Computed values

In4GaAs5 (Imm2) / PBE / lattice constant a: 4.312 Å / lattice constant b: 21.57 Å / lattice constant c: 6.096 Å / density: 5.292 g/cm³ / mean distance to the nearest neighbour: 2.603 Å / shortest distance between two atoms: 2.498 Å
Ni2FePt (P4/mmm) / PBEsol / lattice constant a: 2.572 Å / lattice constant c: 3.616 Å / density: 12.79 g/cm³ / mean distance to the nearest neighbour: 2.564 Å / mean distance from Fe to its 12 nearest neighbours: 2.567 Å / mean distance from Pt to its 12 nearest neighbours: 2.567 Å
Rb2AgInBr6 (Fm-3m) / PBEsol / lattice constant a: 10.86 Å / density: 4.530 g/cm³ / mean distance to the nearest neighbour: 2.921 Å / mean distance from Br to its 2 nearest neighbours: 2.714 Å
marcasite-type RuSb2 (Pnnm) / r2SCAN / lattice constant a: 5.976 Å / lattice constant b: 6.715 Å / lattice constant c: 3.213 Å / density: 8.875 g/cm³ / mean distance to the nearest neighbour: 2.643 Å / shortest distance between two atoms: 2.643 Å [lab value: a = 5.951, b = 6.674, c = 3.179 Å (X-ray diffraction, on the paper's own axes), density 9.063 g/cm³ (loellingite, 298 K)]